Simulation summary

trigonal TiMoN in P31m, #157 by OFR2 → calculated energy gap 0.00 eV
rock-salt CdS in Fm-3m, +3% biaxial strain in the (111) plane, other dimensions held by hybrid DFT (HSE06) → calculated direct band gap 2.191 eV; vs expt.: unstrained CdS (P63mc): band gap 2.42 eV
orthorhombic Ba2GeSe4 in Ama2, #40, (001)-plane biaxial strain: -1.6% by PET-OMAD-S (machine-learned potential) → E_strain 1.862 meV per atom, average in-plane stress (tensile positive) -0.604 GPa
orthorhombic Cd3S2Se in Immm, #71 by hybrid DFT (HSE06) → a 3.908 Å, cell length b 5.539 Å, lattice parameter c 11.74 Å, crystallographic density Dx 6.278 g/cm³, nearest-neighbor distance averaged over all atoms 2.724 Å, shortest Cd–X distance (X in the first shell) 2.703 Å
trigonal Mg2ZnP2 in P3m1, #156, lattice fixed to that of Mg2ZnAs2 by HISS+SOC → calculated energy gap 1.82 eV
rhombohedral Ta2V3Ge in R-3m, #166 by DFT (r2SCAN) → density of states within about 0.2 eV of the Fermi energy 0.923 states/eV per atom, ħω_p (directional average) 3.158 eV, ħω_p,ab 3.102 eV, c-axis Drude plasma frequency 3.267 eV, directionally averaged resistivity–mean free path product 13.94 10⁻¹⁶ Ω m², basal-plane ρλ 14.11 10⁻¹⁶ Ω m²
tetragonal YPdAuAg in I-4m2, #119 by PBEsol+SOC → density of states within about 0.2 eV of the Fermi energy 0.496 states/eV per atom, average band velocity magnitude at EF 4.593 10⁵ m/s
Ba2HfPtO6 in Fm-3m by hybrid DFT (HSE06) → calculated direct band gap 3.260 eV
tetragonal YMn2Ge2 in I4/mmm, #139 by BEEF-vdW → volume 16.9 Å^3/atom
Nb2TiSnS8 in P-1 by vdW-DF (remark: doubtful: the cell and its end members may not have kept one structure) → NbSnS4–NbTiS4 mixing energy (C2/m endmembers as reference) 25.26 meV per atom
tetragonal Zr2CuAs4 in P-4m2, #115 by MACE-MPA-0 (machine-learned potential) → elastic constant C44 67.03 GPa, ν_VRH 0.289, vL (polycrystal) 5.307 km s⁻¹, isotropic aggregate VS 2.890 km s⁻¹, elastic Debye temperature θD 363.3 K
tetragonal Mg2GeS4 in I-42m, #121 by TM → calculated direct band gap 3.403 eV
GaAl4N2Sb3 in I-4m2 by vdW-DF2 → density of states within about 0.2 eV of the Fermi energy 0.380 states/eV per atom
MoNi2 in P6/mmm by DFT (PBEsol) → elastic Debye temperature θD 483.0 K
rhombohedral barium metasilicate in R-3m, #166, -4.5% [1-100] uniaxial strain, lateral dimensions fixed by M05-2X → calculated energy gap 9.75 eV
tetragonal MnAg2SnTe4 in I-42m, #121 by r²SCAN+rVV10 → magnetization M 0.62 μ_B/atom